DFT results

Calculations on RbAg2AsS4 (space group I222) with r2SCAN+rVV10 yield a total magnetic moment per atom of 0.00 μB per atom.

With r2SCAN, we obtain for W₆Mo₂ReGa (space group P4/nmm) a total magnetic moment per atom of 0.00 μB per atom.

With r2SCAN+D4, we obtain for alpha-zirconium nitride iodide (space group Pmmn) a total magnetic moment per atom of 0.00 μB per atom.

With r2SCAN+rVV10, we obtain for gallium vanadate (GaVO₄) (space group Cmcm) a total magnetic moment per atom of 0.00 μB per atom.

Calculations on CsCu₃O₂ (space group P2₁/m) with r2SCAN+rVV10 yield a total magnetic moment per atom of 0.00 μB per atom.

Calculations on Zr₂Br₆Cl (space group C2/m) with vdW-DF-cx yield a total magnetic moment per atom of 0.00 μB per atom.

Calculations on TcPt₃B (space group P-3m1) with r2SCAN yield a total magnetic moment per atom of 0.00 μB per atom.

Calculations on protactinium monocarbide (PaC) (space group Pmm2) with r2SCAN+rVV10 yield a total magnetic moment per atom of 0.00 μB per atom.

Calculations on TlCuBeSe₂ (space group Cmme) with r2SCAN+rVV10 yield a total magnetic moment per atom of 0.00 μB per atom.

Calculations on Li4Mg5O7 (space group P-3m1) with r2SCAN yield a total magnetic moment per atom of 0.00 μB per atom.

Calculations on Li₂BaO₂ (space group C2/c) with r2SCAN yield a total magnetic moment per atom of 0.00 μB per atom.

With r2SCAN+rVV10, we obtain for yttrium orthoaluminate (YAlO₃) (space group Pnma) a total magnetic moment per atom of 0.00 μB per atom.

With r2SCAN, we obtain for ScTcSi (space group Pnma) a total magnetic moment per atom of 0.00 μB per atom.

Calculations on Co2CuGe (space group P-3m1) with r2SCAN yield a total magnetic moment per atom of 0.77 μB per atom.

Calculations on Pt₃In₈ (space group Pm-3m) with r2SCAN+rVV10 yield a total magnetic moment per atom of 0.00 μB per atom.

Calculations on Lu₂Nb₂CN₃ (space group R-3m) with PBE yield a total magnetic moment per atom of 0.00 μB per atom.

Calculations on calcium amide (Ca(NH₂)₂) (space group I4₁/amd) with r2SCAN yield a total magnetic moment per atom of 0.00 μB per atom.

With r2SCAN, we obtain for calcium magnesium orthosilicate olivine a total magnetic moment per atom of 0.00 μB per atom.

Calculations on LiMgIrH6 (space group F-43m) with r2SCAN yield a total magnetic moment per atom of 0.00 μB per atom.

Calculations on HgSnCl₆ (space group P312) with r2SCAN+rVV10 yield a total magnetic moment per atom of 0.00 μB per atom.

Calculations on LaCo₃ (space group C2/m) with r2SCAN yield a total magnetic moment per atom of 1.01 μB per atom.

With r2SCAN+rVV10, we obtain for alpha-polonium a total magnetic moment per atom of 0.00 μB per atom.

Calculations on ZnThN₂ (space group P3m1) with HSE06+D3 yield a total magnetic moment per atom of 0.00 μB per atom.

With r2SCAN+rVV10, we obtain for Ba₃(BO₃)As (space group P6₃/mmc) a total magnetic moment per atom of 0.00 μB per atom.

Calculations on NpNi₂BN (space group Cmcm) with r2SCAN (remark: the magnetic order is undecided) yield a total magnetic moment per atom of 0.73 μB per atom.

Calculations on Al₄GeAs₂I₂ (space group C222₁) with HSE06+D3 yield a total magnetic moment per atom of 0.00 μB per atom.

Calculations on Be₂Al₃As₃I₄ (space group P-42₁m) with r2SCAN+rVV10 yield a total magnetic moment per atom of 0.00 μB per atom.

Calculations on Eu2ThO4Se (space group P4/mmm) with r2SCAN (remark: the magnetic order is undecided) yield a total magnetic moment per atom of 1.50 μB per atom.

Calculations on BaLaIr4Sn4 (space group P4mm) with PBE yield a total magnetic moment per atom of 0.00 μB per atom.

With r2SCAN, we obtain for magnesium fluoride (MgF₂) (space group Pbcn) a total magnetic moment per atom of 0.00 μB per atom.

Calculations on NiBi₃ (space group Pnma) with r2SCAN+rVV10 yield a total magnetic moment per atom of 0.00 μB per atom.

With r2SCAN+rVV10, we obtain for EuMg2Sb2 (space group P-3m1) (remark: the magnetic order is undecided) a total magnetic moment per atom of 0.00 μB per atom. When it is measured, the saturation moment per atom is 1.4 μB (trigonal CaAl2Si2-type, single crystal, in a saturating field, 1.8 K, isothermal magnetization up to 5.5 T).